Calculated properties

A neutral Te-on-Se antisite (site 1 of 2) in a sheet of MoSeTe (36-atom cell, from the pure elements) was studied in r²SCAN+D3(BJ)-ATM (remark: doubtful: it includes the strain energy of another functional's geometry), where its formation enthalpy equals 0.5 eV.
Within PBEsol, the (11-20) CrAgSe2 surface (R3m) (5.6 Å film) is found to have a largest single-site spin moment (m_max) of 3.437 μB.
Substitutional P on the Si site (PSi) (next to 3 Ge and 1 Si) in Ge7Si3 (Cm) (1 in 9) was studied in PBE (remark: doubtful: it includes the strain energy of another functional's geometry), where its substitution energy equals 0.5 eV.
Within PBE+D3, the (100) Al3PAs2 surface (I-4m2) (7.9 Å film) (remark: doubtful: it includes the strain energy of another functional's geometry) is found to have a specific surface energy of 0.9 J/m^2.
MoP (P-6m2) was studied in PBE, where its ΔE_f equals -0.7 eV atom⁻¹.
the (11-20) InBP2 surface (R3m) (3.6 Å film) was studied in PBE, where its E_vac − E_CBM equals 4.2 eV.
Within r2SCAN, M'-TaYO4 (remark: doubtful: it includes the strain energy of another functional's geometry) is found to have a ΔE_f of -3.6 eV atom⁻¹. Experiment gives it a formation enthalpy of -2067 kJ/mol (M' monoclinic, powder, 298 K, oxide melt solution calorimetry with literature oxide enthalpies).
As2S3 (C2/m) was studied in PBE+D3(BJ), where its average volume per atom equals 20 Å³/atom. As measured, As2S3 (P21/c) has a volume of 23.14 Å³/atom (diffraction).
Within r²SCAN+rVV10, substitutional P on the S site (PS) in O3-type CrNaS2 (R-3m) (1 in 14) is found to have a total spin moment m_s of the cell of 20 μB and a largest single-site spin moment (m_max) of 2.809 μB.
ZrHfO4 (P2_1) was studied in PBE (remark: doubtful: it includes the strain energy of another functional's geometry), where its ΔE_f equals -3.4 eV atom⁻¹.
the (11-20) omega-phase Ti surface (4.5 Å film) was studied in PBE, where its WF equals 3.9 eV. Experiment gives Ti (P63/mmc) a work function of 4.33 eV (approximate).
Within PBE, Al4In4P4SbAs3 (R3m) is found to have an elastic stiffness c13 of 31.06 GPa, an elastic stiffness c33 of 118.3 GPa, an elastic stiffness c44 of 29.05 GPa and an ω_max(Γ) of the simulation cell of 401.2 cm⁻¹.
Substitutional Se on the Cl site (SeCl) (site 2 of 2) in RbCsO6Cl2 (R3m) (1 in 6) was studied in PBE, where its substitution energy equals -1.5 eV.
SnZn2SiN4 (Pc) was studied in PBE+D3(BJ), where its ΔE_f equals -0.4 eV atom⁻¹.
Within PBEsol, the (001) TiGeSi surface (C2/c) (6.5 Å film) is found to have a density of electronic states g(E) within roughly 0.2 eV on either side of the Fermi level of 0.971 states/eV per atom.
The (001) surface of Sc5N4P (I4/m) (9.5 Å film) was studied in PBEsol, where its WF equals 4.1 eV.
The (110) surface of HfTiN2 (P4/mmm) (8.8 Å film) was studied in LDA, where its density of electronic states g(E) within roughly 0.2 eV on either side of the Fermi level equals 0.506 states/eV per atom.
Within r²SCAN+rVV10, hexagonal BaVSe3 (P63/mmc) is found to have a density of electronic states g(E) within roughly 0.4 eV on either side of the Fermi level of 0.547 states/eV per atom, a spin polarization near E_F of 72.62 % and a largest single-site spin moment (m_max) of 1.548 μB.
Ge substituting for Si (next to 3 Ni and 6 Pd) in PdNiSi (P-62m) (11.1% Ge) was studied in r2SCAN, where its density of electronic states g(E) within roughly 0.4 eV on either side of the Fermi level equals 0.269 states/eV per atom.
Within PBE+D3(BJ), InBi2SbTe6 (Cm) is found to have a mean interlayer d-spacing of 9.990 Å.
Al5PAs4 (Imm2) was studied in PBE, where its polycrystalline transverse sound velocity equals 3.500 km/s and its elastic Debye temperature θ_D equals 407.2 K.
Within PBE, VS (Pnma) is found to have a length of lattice vector a of 5.851 Å, a b of 3.216 Å, a cell parameter along the c axis of 5.804 Å, a ρ of 5.049 g/cm³, a mean nearest-neighbour (NN) spacing of 2.335 Å and a shortest interatomic distance of 2.335 Å. In the lab, it shows a = 5.854, b = 3.31, c = 5.825 Å (diffraction, on the paper's own axes). In the lab, VS (phase not stated) shows a density of 4.89 g/cm³ (specific gravity).
the (110) AlCrMo surface (I4mm) (8.8 Å film) was studied in PBE (remark: doubtful), where its WF equals 4.8 eV.
Within PBEsol, the (001) Co2GeSi surface (P2_1) (9.0 Å film) is found to have a specific surface energy of 2.2 J/m^2.
Within LDA, substitutional Sb on the Pb site (SbPb) in laurionite (HPbOCl) (1 in 8) is found to have a theoretical largest gap near E_F of 2.208 eV and a theoretical ε(lowest unoccupied) − ε(highest occupied) of 0.304 eV.
the (11-20) Zn5S3Se2 surface (R3m) (3.9 Å film) was studied in PBE, where its IP equals 6.0 eV.
A two-dimensional crystal of HfSTe (P3m1) (4 layers) was studied in PBE+D3(BJ) (remark: doubtful), where its WF equals 4.8 eV.
Within r2SCAN, substitutional In on the Pd site (InPd) in Pd2SrAs2 (P4/mmm) (25% In) is found to have a cell parameter along the c axis of 6.178 Å, an average distance from the impurity site to the 4 nearest atoms of 2.741 Å and a ΔV/V (per-atom volumes) of 6.565 %.
A neutral Cu monovacancy (VCu) in briartite (FeCu2GeS4) (32-atom cell, from the pure elements) was studied in r2SCAN (remark: not the ground state; doubtful: it includes the strain energy of another functional's geometry), where its formation enthalpy equals 0.8 eV.
Within r2SCAN, substitutional Zr on the Nb site (ZrNb) in NbTaCN (R3m) (1 in 7) (remark: doubtful: it includes the strain energy of another functional's geometry) is found to have a substitution energy of -1.6 eV.
Within PBE, substitutional Ti on the Nb site (TiNb) in NbTaHfC3 (I4mm) (1 in 5) is found to have a density of electronic states g(E) within roughly 0.4 eV on either side of the Fermi level of 0.309 states/eV per atom.
the (001) B1 KCl surface (15.6 Å film) was studied in PBEsol, where its mean nearest-neighbour (NN) spacing equals 3.101 Å and its film thickness t from the outermost nuclear positions equals 12.51 Å.